Simulation summary

r2SCAN run on Pt₄YBa (F4̄3m) finished: formation energy from the elements = -0.91 eV per atom
the study of doping limits (r²SCAN, against HSE06's band edges) run on SnB₂O₅ (P2₁/c) finished: p-type doping limit above the VBM = 1.76 eV, n-type doping limit below the conduction band minimum = -1.16 eV
HSE06 run on Ti₂Sr₃O₇ (P4/mmm) finished: computed direct band gap = 3.63 eV, computed E_g (with SOC) = 3.27 eV; vs measured: Ti2Sr3O7 (I4/mmm): band gap 3.44 eV (powder, 295 K, diffuse reflectance)
r2SCAN run on FeZr₃N (Cmcm) finished: average volume per atom = 16.4 Å3/atom
r2SCAN run on Zr5Pt2In4 (Pbam), (111) surface finished: surface formation energy = 1.59 J/m2
r²SCAN+rVV10 run on RuHg₇Mg₈Se₈S₇Cl (Cm) finished: magnetic moment per atom = 0.00 Bohr magnetons per atom
PBEsol run on RhPd₂Te₂Se (Pnma) finished: shear elastic modulus = 20 GPa, modulus of elasticity = 58 GPa
r2SCAN run on GaAg₂Te₃ (Imm2) finished: mass density = 6.03 g/cm3, formation energy ΔE_cp relative to the most competing phases = 42 meV atom⁻¹, cohesive energy (E_coh) = 2.77 eV per atom, density of states at the Fermi level = 0.55 per eV per atom
r2SCAN run on ScSe₂ (C2/m) finished: average volume per atom = 24.4 Å3/atom
r2SCAN run on PtBa₂Se (R3̄m) finished: mass density = 6.55 g/cm3, formation energy ΔE_cp relative to the most competing phases = 84 meV atom⁻¹, cohesive energy (E_coh) = 4.63 eV per atom
r2SCAN run on RuSrSi₂ (Cmcm), elements: metals finished: energy cost of the most favourable interchange of two atoms of different species = 2.13 eV
HSE06 run on AlAgCa₃As₂Se₂ (Cc) finished: magnetic moment per atom = 0.00 Bohr magnetons per atom
r²SCAN+rVV10 run on Ge₃Te₂Se (P3̄m1) finished: shear elastic modulus = 49 GPa, modulus of elasticity = 115 GPa
r2SCAN run on Zn₈Mg₃₀Li₂O₃₉ (Cmmm) finished: formation energy from the elements = -2.63 eV per atom
HSE06, with the vacuum from r²SCAN+rVV10 run on VO(AsO4) (P4/n), (001) surface finished: EA (HSE06, most stable surface) = 5.43 eV
r2SCAN run on Na4RuH6 (P4/mnc) finished: average volume per atom = 13.3 Å3/atom
r2SCAN run on V₂Cu₅CaO₁₂ (C2), neutral vacant oxygen site (Va_O) finished: change in total cell magnetization due to one vacancy = -1.92 μB
r2SCAN run on CoAsP (Pbca) finished: magnetic moment per atom = 0.00 Bohr magnetons per atom
r²SCAN+rVV10 run on Hf₂KSe₄ (P2₁/m) finished: formation energy from the elements = -1.58 eV per atom
r2SCAN run on Ir2PtSn3 (P63/mcm) finished: average volume per atom = 19.7 Å3/atom
r²SCAN+rVV10 run on VTc2Sb (Fm-3m), (210) surface finished: surface formation energy = 2.56 J/m2
r2SCAN run on Au₂PdMg (P4/mmm) finished: formation energy from the elements = -0.54 eV per atom
r2SCAN run on CuBiCl₄ (I4₁/a) finished: mass density = 4.93 g/cm3, formation energy ΔE_cp relative to the most competing phases = 18 meV atom⁻¹, cohesive energy (E_coh) = 2.82 eV per atom
r2SCAN run on AlLi₅F₈ (P6₃mc) finished: formation energy from the elements = -3.37 eV per atom